Simulation summary

We ran r2SCAN, for its lowest face on cubic ZrN and found that its γs is 1.59 J/m² and its workfunction ϕ is 2.10 eV. Experiment gives it a work function of 3.9 eV. We ran r2SCAN+rVV10 on a (310)-oriented perovskite-type ScRh3B surface and found that its vacuum work function is 4.5 eV. When a (100)-oriented Ag2 Cd1 S2 Si1 Te2 surface in C2 is calculated with r2SCAN+rVV10, the electron affinity at the semilocal level is 3.88 eV and the E_vac − E_VBM (semilocal DFT) is 4.98 eV. When Mg4 O9 Sb2 in P-3c1 is calculated with HSE, the computed band-gap energy is 4.9 eV. When ErBi2O4I in P4/mmm is calculated with r²SCAN, the K0 is 75 GPa. We ran r2SCANh on the copper aluminum telluride CuAlTe2 in I-42d and found that its computed min. direct gap is 2.29 eV, its computed Eg^SOC is 2.12 eV, its mass density is 5.25 g/cm3 and its decomposition energy (negative if stable) is -58 meV atom⁻¹. In the lab, it shows a band gap of 2.06 eV and a density of 5.47 g/cm³ (chalcopyrite, 298 K). We ran r²SCAN on the (111) facet of zirconium nickel phosphide Zr2NiP in P21/m (no spin) and found that its surface energy is 1.7 J/m². We ran GGA-PBEsol on B2 Mn5 Si1 in I4/mcm and found that its total magnetic moment per atom is 0.8 μB/atom. Experimentally, it has a saturation moment per atom of 0.7664 μB (polycrystal, 5 K, SQUID magnetometry). We ran r2SCAN+rVV10 on CoNi7Si8 in P-1 and found that its K0 is 190 GPa. We ran r²SCAN on the (010) facet of gallium aluminum telluride GaAlTe3 in Cc (remark: on (010), nearest to Al and Te) and found that its energy barrier for H2 dissociation from the molecularly adsorbed state (r²SCAN) is 0.94 eV, its r2SCAN H2(g) dissociative chemisorption barrier is 0.877 eV, its dissociative chemisorption energy of H2 with fragments on neighbouring sites at the r²SCAN level is 0.74 eV and its transition-state energy ETS for dissociative adsorption of H2 (r²SCAN) is 0.88 eV. When As2 Ge1 Te4 in R-3m is calculated with r2SCAN+rVV10, the formation energy per atom is 0.0 eV per atom. We ran RPA, on RPBE's structures on the (0001) facet of cobalt palladium telluride Co2PdTe6 in P-31m and found that its E_ads(H) from the RPA is 0.64 eV.